How well do first-principles methods describe Li4Sr3Ge2N6 (C2/m)?

Volume: calculated: r²SCANh 12.82 Å³/atom; BEEF-vdW 13.29 Å³/atom; PBEsol 12.75 Å³/atom; r2SCAN 12.9 Å³/atom; LDA 12.53 Å³/atom; HSEsol 12.54 Å³/atom; r²SCAN+rVV10 12.98 Å³/atom; PBE 13.21 Å³/atom; SevenNet-0 (machine-learned potential) 13.25 Å³/atom; HSE06 12.84 Å³/atom | expt.: 12.94 Å³/atom (diffraction)